When sudburyite (PdSb) in P63/mmc, No. 194 is calculated with DFT (r2SCAN), the volume per atom is 21 Å³/atom. In the lab, it shows a volume of 20.10 Å³/atom (diffraction).

We ran hybrid DFT (HSE06) on the calcium titanium oxide Ca2TiO4 in Pbam, No. 55 and found that its calculated minimum direct band gap is 4.41 eV, its crystallographic density Dx is 3.77 g/cc and its E_compound − E_competing phases is 73 meV/atom.

We ran DFT (r2SCAN) on a (111)-oriented surface of calcium zinc fluoride CaZn2F6 in Pbcn, No. 60 and found that its E_surf is 0.6 J m⁻².

We ran G₀W₀@r2SCAN (with r2SCAN's spin-orbit coupling added) on the lead platinum bromide PbPtBr6 in C2/c, No. 15 and found that its calculated Eg^dir (G0W0+SOC) is 2.84 eV and its calculated ΔEg (direct minus fundamental, SOC-corrected G0W0) is 0.00 eV.

When La4P2I3 in P-3m1, No. 164 is calculated with r2SCAN+D4, the net magnetic moment μ is 0.0 Bohr magnetons per atom.

We ran hybrid DFT (HSE06) on ZrGeTe3 in Pnma, No. 62 and found that its calculated band gap Eg is 0.4 eV.

When the silver cadmium indium selenide AgCdInSe3 in I-42d, No. 122 is calculated with r2SCAN+rVV10, the volume per atom is 28 Å³/atom.

When TaNi2Ru in Cmcm is calculated with DFT (r2SCAN), the shear elastic modulus is 100 GPa and the E is 266 GPa.